formula & space group & system & theory & remark & result & experiment \\
\hline
rhombohedral PdPbF$_6$ & R-3m, no. 166 & - & r²SCAN+rVV10 & doubtful & direction-averaged hole mass m$_h$ (harmonic mean) 2.308 mₑ & - \\
tetragonal Li$_2$InGaS$_4$ & I-4, no. 82 & point defect Sn$_{In}$, on 1 of 4 sublattice sites & DFT (LDA) & doubtful: it includes the strain energy of another functional's geometry & substitution energy E$_{sub}$ 1.4 eV & - \\
hexagonal Ca$_3$SeC$_3$ (11-20) & P-6m2, no. 187 & d$_{slab}$ = 8.1 Å & DFT (LDA) & doubtful: it includes the strain energy of another functional's geometry & surface formation energy 0.9 J m-2 & - \\
CuAu-ordered copper indium sulfide & - & - & DFT-HSE06 & - & formation enthalpy -0.6 eV per atom & CuInS2 (I-42d): formation enthalpy -221.7 kJ/mol \\
trigonal TiNbMo & P3m1, no. 156 & point defect Mn$_{Mo}$, on 1 of 9 sublattice sites & DFT-r2SCAN & - & substitution energy E$_{sub}$ 0.7 eV & - \\
TiMoNi4Si9 & Cm & Cu substituting for Ni (site 4 of 4), 1 in 12 & r²SCAN+rVV10 & - & substitution energy E$_{sub}$ 1.9 eV & - \\
corundum-type titanium(III) oxide (11-20) & R-3c, no. 167 & d$_{slab}$ = 7.6 Å & r²SCAN+D3(BJ) & - & theoretical direct band gap 0.184 eV & - \\
tetragonal SrCa$_2$Ga$_2$ & P4/mbm, no. 127 & point defect Ca$_{Sr}^{0}$, 30-atom simulation cell & HISS & - & density of electronic states g(E) within roughly 0.4 eV on either side of the Fermi level 0.538 states/eV per atom & - \\
rhombohedral HgRhF$_6$ & R-3, no. 148 & point defect V$_{Hg}^{0}$, pure-element reservoirs, 32-atom supercell & DFT-r2SCAN & - & formation enthalpy 3.1 eV & - \\
monoclinic In$_5$Ga$_3$Te$_4$Se$_4$ & Cm, no. 8 & point defect V$_{Se}^{0}$ (site 1 of 4), pure-element reservoirs, 48-atom supercell & rVV10 & - & formation enthalpy 1.9 eV & - \\
hexagonal LuPdAl (10-10) & P-62m, no. 189 & d$_{slab}$ = 18.6 Å & DFT-PBEsol & - & work function φ 3.5 eV & - \\
monoclinic Zr$_6$FeZn & C2/m, no. 12 & point defect Zn$_{Zr}^{0}$ (13-fold site), 32-atom simulation cell & HISS & - & density of electronic states g(E) within roughly 0.4 eV on either side of the Fermi level 0.684 states/eV per atom; near-E$_F$ spin polarization 4.80 %; net spin magnetic moment per cell 7.814 Bohr magnetons; maximum local spin moment 2.913 Bohr magnetons & - \\
tetragonal Mg$_5$Rh$_4$In (1 1 0) & P4/mmm, no. 123 & d$_{slab}$ = 4.4 Å & DFT-PBEsol & - & work function φ 3.8 eV & - \\
α-TeVO$_4$ (0 0 1) & P2$_1$/c, no. 14 & d$_{slab}$ = 12.1 Å & DFT-r2SCAN & - & valence band maximum below the vacuum level 5.2 eV & - \\
rhombohedral barium aluminum tantalate & R-3m, no. 166 & point defect Zn$_{Al}$ (site 1 of 2), on 1 of 4 sublattice sites & DFT-r2SCAN & - & substitution energy E$_{sub}$ 5.9 eV & - \\
monoclinic RuRh$_2$Pt$_6$ & C2/m, no. 12 & point defect V$_{Ru}^{0}$, pure-element reservoirs, 36-atom supercell & DFT-r2SCAN & - & formation enthalpy 0.4 eV & - \\
hexagonal Zr$_3$Au$_3$Cu$_2$ (10-10) & P-62m, no. 189 & d$_{slab}$ = 17.8 Å & DFT-r2SCAN & - & density of electronic states g(E) within roughly 0.2 eV on either side of the Fermi level 0.870 states/eV per atom & - \\
monoclinic BeHg$_3$Zn$_2$Te$_6$ & Cm, no. 8 & point defect V$_{Zn}^{0}$ (site 1 of 2), 36-atom simulation cell & DFT-PBEsol & - & theoretical maximum gap around the Fermi energy 0.354 eV; theoretical occupied-unoccupied gap 0.000 eV & - \\
tetragonal B$_4$CO$_4$ (1 1 0) & I-4, no. 82 & d$_{slab}$ = 8.1 Å & DFT-PBEsol & - & surface formation energy 1.3 J m-2 & - \\
wolframite-type nickel molybdate & P2/c, no. 13 & - & MS-PBEl & not the ground state & maximum local spin moment 1.628 Bohr magnetons & NiMoO4 (C2/m): ordered moment 1.45 μB (for Ni, 1.5 K, neutron powder diffraction) \\
YPtGa2Al4 & P4/mmm & - & DFT-PBEsol & - & theoretical electronic band gap 0.0 eV & - \\
NiCu & P63/mmc & (10-10) surface, 6.4 Å film & EAM (force field) & - & surface formation energy 2.7 J m-2 & - \\
rhombohedral BaCa$_2$Mg$_2$In$_2$ & R-3m, no. 166 & point defect Ge$_{In}$, on 1 of 8 sublattice sites & SevenNet-0 (machine-learned potential) & - & substitution energy E$_{sub}$ -0.4 eV & - \\
tetragonal Co$_3$Si & I4/mmm, no. 139 & - & DFT-r2SCAN & - & net magnetization 1.1 μ_B/atom & - \\
hexagonal Zr$_6$RhAl$_2$ & P-62m, no. 189 & point defect V$_{Al}^{0}$, 27-atom simulation cell & DFT-PBEsol & - & density of electronic states g(E) within roughly 0.4 eV on either side of the Fermi level 1.084 states/eV per atom & - \\
scheelite-type strontium chromate & - & vanadium on the Cr site, on 1 of 4 sublattice sites & r²SCAN+rVV10 & - & net spin magnetic moment per cell 1 Bohr magnetons; maximum local spin moment 0.212 Bohr magnetons & - \\
monoclinic Ti$_2$Nb$_3$Ru$_5$ (1 0 0) & C2/m, no. 12 & d$_{slab}$ = 6.5 Å & HSEsol & doubtful: it includes the strain energy of another functional's geometry & surface formation energy 2.8 J m-2 & - \\
MgPb3S4 & C2/m & neutral Mg interstitial, 48-atom cell, from the pure elements & PET-OMat-S (machine-learned potential) & - & formation enthalpy 0.4 eV & - \\
rhombohedral Ir$_3$Te$_8$ & - & point defect I$_{Te}$ (4-fold site), on 1 of 32 sublattice sites & DFT-r2SCAN & - & a-axis lattice constant 9.271 Å; cell parameter along the c axis 11.16 Å; mean dopant–neighbour distance over the 4 closest atoms 2.943 Å; change in cell volume per atom 0.782 % & - \\
SrLaSi4 & I-4m2 & - & DFT-PBEsol & - & density of electronic states g(E) within roughly 0.2 eV on either side of the Fermi level 0.372 states/eV per atom & - \\
rhombohedral Sr$_3$BiO$_6$ & R-3, no. 148 & - & SG4 & - & density of electronic states g(E) within roughly 0.4 eV on either side of the Fermi level 0.933 states/eV per atom & - \\
cubic YGaF$_6$ & Fm-3m, no. 225 & point defect Zr$_{Y}$, on 1 of 8 sublattice sites & r²SCAN+D3(BJ)-ATM & - & net spin magnetic moment per cell 1 Bohr magnetons; maximum local spin moment 0.566 Bohr magnetons & - \\